Calculated properties

## AgAlS2 in R-3m, no. 166, under uniaxial strain of -1.2% in the [1-100] direction
GGA-PBEsol results
atomic volume: 19.1 Å^3/atom
experimental value: unstrained AgAlS2 (P3m1): volume = 18.14 Å³/atom (diffraction)

## TaCo2B2 in I4/mmm, no. 139, biaxial ε_∥ = -0.75%, (110) plane
HSE results
atomic volume: 9.3 Å^3/atom

## HfTiO4 in I4_1md, no. 109, under uniaxial strain of +3.6% in the [001] direction
HSE results
remark: without LO-TO splitting
maximum zone-center phonon frequency (no LO-TO splitting): 819 cm⁻¹

## Rb2LiSb in F-43m, no. 216
HSE results
lowest zone-center optical phonon frequency (negative if imaginary): 66.40 cm⁻¹

## Ba3Mg3Sb2AsH3 in R3, no. 146
MACE-MPA-0 (machine-learned potential) results
K_0: 34 GPa

## TiTa2W3 in Cmm2
HSE results
atomic volume: 16.6 Å^3/atom

## Zr3W2 in I4/mmm, no. 139
r²SCAN results
lowest zone-center optical phonon frequency (negative if imaginary): 63.71 cm⁻¹

## CrB-type ScSi in Cmcm
AM05 results
DOS near E_F (about ±0.2 eV): 0.531 states/eV per atom
mean Fermi velocity ⟨v_F⟩: 4.246 10⁵ m/s